compound & space group & functional & remark & result & expt. \\
\hline
tetragonal Co$_4$BaSe$_4$ & I4/m & DFT-r2SCAN & - & largest atomic moment 1.86 μB; magnetisation 0.00 T; size of the spin polarisation at Fermi level 0.0 %; lead of parallel spins over the best other order -75 meV per magnetic atom & - \\
tetragonal CoRbO$_2$ & P4/nmm & r²SCAN+U+rVV10 & - & largest atomic moment 2.68 μB; magnetisation 0.00 T & - \\
tetragonal N$_4$S$_4$F$_4$ & P$\bar{4}$2$_1$c & r²SCAN+D4 & - & energy of formation -0.36 eV per atom & - \\
Be3(SO4)2Cl2 & Fdd2 & DFT-HSE06 & - & energy of formation -1.80 eV per atom & - \\
cubic tin(II) fluoride & Fm$\bar{3}$m & DFT-PBE & - & volume 17.1 Å³ per atom & SnF2 (P212121): volume = 18.11 Å³/atom (diffraction) \\
monoclinic Fe$_8$K$_3$F$_{24}$ & C2 & r²SCAN+U+rVV10 & the magnetic order is undecided & largest atomic moment 4.09 μB; magnetisation 0.15 T; lead of parallel spins over the best other order -4 meV per magnetic atom & - \\
zinc-blende AlP & F-43m & HSE06, on the structure from r²SCAN+rVV10, of the electrons alone, at long wavelengths & - & refractive index in HSE06 2.685; birefringence in HSE06 0.000 & refractive index = 2.97 (at the band-gap energy) \\
tetragonal TaCaBaKO$_5$ & P4/nmm & DFT-PBE & - & net moment 0.00 μB per atom & - \\
rhombohedral YKO$_2$ & R$\bar{3}$m & r²SCAN+rVV10 & - & bulk modulus 92 GPa & - \\
tetragonal Mn$_2$CsSb$_2$ & I4/mmm & DFT-PBEsol & - & volume 27.2 Å³ per atom & - \\
rhombohedral AlBaBO$_4$ & R3c & DFT-r2SCAN & - & shear modulus 60.7 GPa; Young's modulus 153 GPa & - \\
monoclinic KSb & P2$_1$/c & DFT-PBE & - & net moment 0.00 μB per atom & - \\
trigonal zirconium(I) bromide & P$\bar{3}$m1 & r²SCAN+rVV10 & - & calculated band gap 0.00 eV & - \\
cubic ReTa & Fd$\bar{3}$m & DFT-r2SCAN & - & density 18.96 g/cm³; energy above competing phases 281 meV/atom; cohesive energy 7.98 eV/atom; states at Fermi level 0.65 per eV per atom & - \\
ZnInGaS4 & P3m1 & HSEsol & - & energy of formation -0.75 eV per atom & - \\
Li2Tl(CN)3 & Cm & DFT-r2SCAN & - & volume 17.7 Å³ per atom & - \\